Computed values

MACE-MPA-0 (machine-learned potential) predicts that Ru2Ga (P6_3/mmc) has a bulk modulus B_0 of 257 GPa.

PBE gives TiTa (Cmmm) a volume per atom of 17.7 Å³ per atom.

PBE gives monoclinic Cr3Te4 a volume per atom of 24.7 Å³ per atom.

PET-OMat-S (machine-learned potential) predicts that GeSc2SeTe3 (Imm2) has a volume per atom of 28.5 Å³ per atom.

HSEsol gives Hf3Si3N8 (P-6) (on the lattice of Ge3Si3N8) a calculated bandgap of 2.08 eV.

PET-OMat-S (machine-learned potential) predicts that Pb4SSe2Te (Cm) has a heat of formation of -0.51 eV atom⁻¹.

PBE gives SrRuO3 (I4/mcm) (-0.8% biaxial strain in the (100) plane) a volume per atom of 12.3 Å³ per atom. In the lab, unstrained SrRuO3 (Pnma) shows a volume of 12.08 Å³/atom (diffraction).

PBEsol predicts that NiSe (P42/mmc) (-3% uniaxial strain along [001]) has a Fermi velocity averaged over the Fermi surface of 3.349 10⁵ m/s, a ΔE vs. the undeformed cell of 3.965 meV atom⁻¹ and a uniaxial stress (tension positive) of -2.508 GPa.

r2SCAN gives a two-dimensional (2D) nanosheet of W3MoS7Te (remark: doubtful) an ionization energy of 5.43 eV.

LDA predicts that Al3Ni2 (R-3m) (+3% biaxial strain in the (11-20) plane, other dimensions held) has a density of states within about 0.2 eV of the Fermi energy of 0.660 states/eV per atom.

vdW-DF predicts that Co3GeSi2 (Cmmm) (-1% biaxial strain in the (010) plane) has a calculated bandgap of 0.00 eV.

PW91 predicts that rutile TiO2 has a volume per atom of 10.6 Å³ per atom. Experiment gives it a volume of 10.41 Å³/atom (diffraction).

r2SCAN gives vacancy-ordered double perovskite Rb2SnBr6 (Fm-3m) (+3% biaxial strain in the (110) plane, other dimensions held) a calculated bandgap of 1.76 eV.

PET-OMat-S (machine-learned potential) gives LaB6 (Pm-3m) (remark: without LO-TO splitting) a highest Γ-point phonon frequency of 1263 cm⁻¹. In the lab, LaB6 (Pm-3m) shows a highest zone-centre phonon of 1242 cm⁻¹ (A1g mode, Raman).

PBE predicts that TiTaW2 (Cmm2) has a volume per atom of 16.8 Å³ per atom.

SevenNet-0 (machine-learned potential) predicts that PbBi2TiO6 (Pmm2) has a heat of formation of -1.68 eV atom⁻¹.

CHGNet 0.3.0 (machine-learned potential) predicts that BaZnO2 (P3_121) (-0.75% biaxial strain in the (0001) plane) has a volume per atom of 17.5 Å³ per atom. When unstrained BaZnO2 (P3121) is measured, the volume is 16.84 Å³/atom (diffraction).

r2SCAN predicts that Cr3MnGaSn (P4mm) has a density of states within about 0.2 eV of the Fermi energy of 0.794 states/eV per atom.

PBEsol predicts that BaCaMg4Bi4 (P2/m) has a ⟨d⟩ from the Bi site to its 4 NNs of 2.946 Å.

PBE0@PBE predicts that a two-dimensional (2D) nanosheet of SnSb2Te4 (+3% uniaxial strain in its plane, at right angles to a shortest lattice vector) has a calculated direct band gap of 1.341 eV.

MACE-MPA-0 (machine-learned potential) gives TiZr2NbSi4 (Pmm2) (remark: without LO-TO splitting) a highest Γ-point phonon frequency of 349 cm⁻¹.

LDA (VWN) predicts that CrSe2 (Fd-3m) has a magnetic moment of 0.72 μ_B/atom.

PBE gives Pb2BiTaO6 (Amm2) (+2.4% biaxial strain in the (001) plane) a volume per atom of 17.9 Å³ per atom.

PBEsol gives Cu3TeS3Cl (R3m) (+4.5% shear strain between [1-100] and [11-20]) an average nearest-neighbor distance of 2.290 Å, a min. Cl–1NN distance of 2.421 Å and a distance from chlorine to the furthest atom in its first coordination sphere of 2.435 Å.

rev-vdW-DF2 predicts that GaB2N3 (P-6m2) has a volume per atom of 10.9 Å³ per atom.

PBEsol gives alpha-Pt2Si (+3.6% uniaxial strain along [100]) a softest optical mode frequency at q = 0 (negative if unstable) of 140.6 cm⁻¹.

SevenNet-l3i5 (machine-learned potential) gives paraelectric hexagonal YGaO3 a bulk modulus B_0 of 163 GPa.

PBEsol predicts that GaSb (Immm) has a volume per atom of 22.7 Å³ per atom.

PBEsol gives La2AuCuSe4 (Pma2) a distance from selenium to the furthest atom in its first coordination sphere of 2.990 Å.

PBEsol predicts that BaCaNb2O6 (P4/mmm) (+5.4% shear strain between [001] and [110]) has a calculated bandgap of 0.00 eV.

vdW-DF-cx gives Sn7SSe3Te3 (Cm) (on the lattice of Pb7SSe3Te3) (remark: doubtful: a control may not isolate what it is meant to, or may not be quite as described) a calculated bandgap of 0.58 eV.

LDA predicts that MgCd3S2Se2 (P3m1) has a calculated direct band gap of 0.711 eV.